DFT (PBEsol) gives CuZn in R-3m (+2.25% biaxial strain in the (0001) plane) a strain normal to the (0001) plane of -1.369 %.
In the lab, WSe2 (P63/mmc) shows a Young's modulus of 258.6 GPa (monolayer). DFT-LDA predicts that 2H-tungsten diselenide has a shear modulus (Hill average) of 47.99 GPa, a Young's modulus (Hill average) of 115.2 GPa, an elastic constant C11 of 216.5 GPa, an elastic constant C12 of 43.84 GPa and an elastic constant C13 of 17.47 GPa.
TPSS gives a sheet of SnS2 (+4% biaxial strain in its plane) an electron affinity of 5.4 eV.
DFT (PBE) gives YHfCoNi in Pmc21 (+0.8% uniaxial strain along [100]) a density of states within about 0.2 eV of the Fermi level of 0.768 states/eV per atom, an energy relative to the unstrained cell of 0.098 meV/atom and a uniaxial stress, positive in tension of 0.406 GPa.
revPBE gives MoRu2Al in Fm-3m a density of states within about 0.2 eV of the Fermi level of 0.986 states/eV per atom and a mean Fermi velocity of 2.319 10⁵ m/s.
When unstrained SrCu5 (P6/mmm) is measured, the volume is 16.21 Å³/atom (diffraction). DFT (r2SCAN) predicts that CaCu5-type SrCu5 in P6/mmm (+1.5% biaxial strain in the (0001) plane) has a volume of 16 Å³ per atom.
DFT (r2SCAN) predicts that Sr2RuNbO6 in P4/mmm (at 1.5 GPa) has a calculated band gap of 0.0 eV.
GW (G0W0 from PBEsol) gives ScAl3N4 in Pmm2 (on the lattice of GaAl3N4) a calculated band gap of 3.8 eV.
DFT-LDA predicts that ordered Sn0.5Ge0.25Si0.25 in P21/m has a calculated band gap of 0.2 eV.
When ZnO (P63mc) is measured, the band gap is 3.2 eV (300 K). DFT (PBEsol) gives ZnO in P42/mnm a calculated smallest direct gap of 0.686 eV.
DFT (PBE) predicts that ordered Sn0.5Ge0.5Se0.5Te0.5 in P4mm (+3% uniaxial strain along [100]) has a volume of 30 Å³ per atom.
DFT (PBEsol) gives Ge7C in P3m1 a density of states within about 0.2 eV of the Fermi level of 0.077 states/eV per atom, a shear modulus (Hill average) of 49.10 GPa, a Young's modulus (Hill average) of 121.7 GPa, an elastic constant C11 of 138.8 GPa, an elastic constant C12 of 51.07 GPa and an elastic constant C13 of 33.60 GPa.